Task: estimate the PBEsol result for ordered Zn1.5Cd0.5GaNO2 in P1 (-1.5% uniaxial strain along [100]).
Answer: calculated direct gap E_g,dir 0.798 eV

Q: What does PBEsol give for NaLi2AcBi2 in P-3m1 (remark: doubtful)?
A: The mean high-frequency relative permittivity is 16.27 and the n_avg (long-wavelength limit, mean over directions) is 4.033.

Task: estimate the PET-MAD-S 1.6 (machine-learned potential) result for MgHfPd2 in Cmmm.
Answer: lowest optical phonon frequency at Γ (imaginary shown as negative) 55.66 cm-1

Q: What does TASK give for YCdAsO in P4/nmm?
A: The hole effective mass m_h* harmonically averaged over directions is 0.430 mₑ.

Task: estimate the PET-MAD-S 1.6 (machine-learned potential) result for La2Cu2O5 in Pbam (-1.6% biaxial strain in the (100) plane).
Answer: volume per atom 12.0 A^3/atom
As measured, unstrained La2Cu2O5 (Pbam) has a volume of 12.44 Å³/atom (10 K, diffraction).

Q: What does HSE06@PBE give for ordered Ge0.75Si0.25 in C2/m?
A: The calculated direct gap E_g,dir is 1.066 eV.

Task: estimate the WC result for Ag3Cd in Pm-3m.
Answer: density of electronic states g(E) within roughly 0.2 eV on either side of the Fermi level 0.274 states/eV per atom and ⟨v_F⟩ 12.67 10⁵ m/s

Q: What does HSE06 give for Ti4CoCu8Al3 in P4/mmm (+1.6% biaxial strain in the (001) plane, other dimensions held) (remark: doubtful: the cells may be in different spin or electronic states, so their differences needn't come from the stated change)?
A: The net spin moment is 0.40 μ_B/atom.

Q: What does r²SCAN+D3(BJ) give for Mo3S4Te2 in P3m1 (-3% biaxial strain in the (0001) plane, other dimensions held)?
A: The mean nearest-neighbor separation is 2.492 Å, the min. Mo–1NN distance is 2.401 Å and the distance from molybdenum to the furthest atom in its first coordination sphere is 2.674 Å.

Q: What does PBEsol+DMFT give for MnCoN2 in I-42d?
A: The long-time d-shell moment in the paramagnet (maximum over sites) is 0.663 Bohr magnetons, the largest equal-time local magnetic moment of any d shell is 2.058 Bohr magnetons and the ratio of the quasiparticle effective mass to the band mass is 1.686.

Q: What does HSE06 give for Pb2Se3 in R-3m (remark: doubtful: it includes the strain energy of another functional's geometry)?
A: The formation energy is -0.23 eV atom⁻¹.

Task: estimate the RPA@r²SCAN result for MgNi2Al in P63/mmc.
Answer: formation energy -0.30 eV atom⁻¹